Calculated properties

Crystal & Space group & Case & Method & Remark & Result & measured \\
\hline
Cs2LiAuF6 & I4/mmm & +6.75% shear strain between [110] and [001] & TASK & - & calculated smallest direct gap 2.300 eV & - \\
GeBiTe2Se & C2 & +0.5% biaxial strain in the (001) plane & r²SCAN+D3(BJ) & - & calculated smallest direct gap 0.500 eV & - \\
CsCuS & P6_3/mmc & - & LDA & - & calculated smallest direct gap 0.424 eV & - \\
BaAgSeF & P4/nmm & +1% uniaxial strain along [100] & GGA-PBEsol & - & calculated smallest direct gap 1.246 eV & - \\
BiScO3 & R-3 & - & SG4 & - & calculated smallest direct gap 2.307 eV & - \\
KMg4As3 & P4/mmm & - & HSE06 & - & calculated smallest direct gap 1.823 eV & - \\
disilver trioxide (Ag2O3) & Fdd2 & - & PBE0 & - & calculated smallest direct gap 2.645 eV & - \\
BaLaF5 & C2/c & - & GW (G0W0 from HSE06) & - & calculated smallest direct gap 10.93 eV & - \\
α-AgGaO2 & R-3m & +4.5% shear strain between [1-100] and [11-20] & HSE06 & - & calculated smallest direct gap 3.420 eV & unstrained AgGaO2 (β, Pna21): band gap = 2.1 eV \\
α-rhombohedral elemental boron & - & at 5 GPa & LDA & - & calculated smallest direct gap 1.606 eV & B (amorphous): smallest direct gap = 1.38 eV (film, from spectral dependence of imaginary permittivity, optical constants) \\
CuCd2GaSe4 & I-42m & - & r²SCAN & - & calculated smallest direct gap 0.542 eV & - \\
RuBiSe & P2_1/c & - & PBE0 & - & calculated smallest direct gap 1.560 eV & - \\
cadmium aluminum sulfide (CdAl2S4) & R-3m & on the lattice of MgAl2S4 & HSE06+D3(BJ) & - & calculated smallest direct gap 2.638 eV & unstrained CdAl2S4 (I-4): band gap = 3.94 eV (single crystal, 85 K, transmittance and reflectance) \\
In2Al2PAs3 & R3m & on the lattice of In2Al2PSb3 & HSE06 & - & calculated smallest direct gap 0.239 eV & - \\
hexagonal gallium sesquisulfide & - & +2% biaxial strain in the (11-20) plane & LDA & - & calculated smallest direct gap 1.545 eV & unstrained Ga2S3 (Cc): band gap = 3.4 eV \\
CdI2-type hafnium(IV) selenide & - & at 1 GPa & GW (G0W0 from r²SCAN) & - & calculated smallest direct gap 2.323 eV & HfSe2 (1T, P-3m1) at ambient pressure: smallest direct gap = 2.02 eV (reflectivity) \\
LiYSe2 & P3m1 & - & HSE06 & - & calculated smallest direct gap 3.770 eV; hole mass (harmonic mean over directions) 0.463 m_e & - \\
In2Ga5As7 & R3m & - & HSE06 & - & calculated smallest direct gap 0.638 eV; hole mass (harmonic mean over directions) 0.150 m_e & - \\
Zn4SSeTe2 & I-42m & - & HSE12+SOC & - & calculated smallest direct gap 1.988 eV & - \\
Pb2SSe & R-3m & - & SCAN+rVV10 & - & calculated smallest direct gap 0.528 eV & PbS0.5Se0.5 (alloy, Fm-3m): band gap = 0.33 eV (300 K) \\
zinc-blende SiGe & F-43m & +2.4% biaxial strain in the (110) plane, other dimensions held & HSE06 & - & calculated smallest direct gap 1.920 eV; energy relative to the unstrained cell 16.18 meV/atom; mean in-plane stress, positive in tension 4.705 GPa & - \\
Sc3AlN4 & I4/mmm & -1% biaxial strain in the (001) plane & GGA-PBEsol & - & calculated smallest direct gap 0.254 eV & - \\
Bi3AsSe6 & R3m & - & HSE06+D3(BJ) & - & calculated smallest direct gap 0.558 eV & - \\
HfTiSe4 & P2/m & +2% biaxial strain in the (100) plane & HSEsol & - & calculated smallest direct gap 0.651 eV & - \\
strontium thioaluminate (SrAl2S4) & I422 & -0.8% biaxial strain in the (110) plane & QSGW & - & calculated smallest direct gap 6.059 eV & - \\
Al7As5Sb2 & I-4m2 & - & CAM-B3LYP & doubtful: the k-mesh, or the interpolation on it, may be too coarse & calculated smallest direct gap 6.410 eV & - \\
ScCu2GaO4 & P-3m1 & - & HSE06 & - & calculated smallest direct gap 3.620 eV & - \\
Na2Mg2Si2O7 & P-31m & - & r²SCAN & - & calculated smallest direct gap 4.893 eV & - \\
In2SbP & P-4m2 & - & HSE12s & - & calculated smallest direct gap 0.361 eV & - \\
GeTiO4 & Cc & +2% biaxial strain in the (100) plane & HSE12 & - & calculated smallest direct gap 6.829 eV & - \\
PdPbCl6 & R-3m & - & GW (G0W0 from r²SCAN) & - & calculated smallest direct gap 2.683 eV & - \\
Cs2SeF4Cl2 & I4/m & - & r²SCAN & - & calculated smallest direct gap 3.159 eV & - \\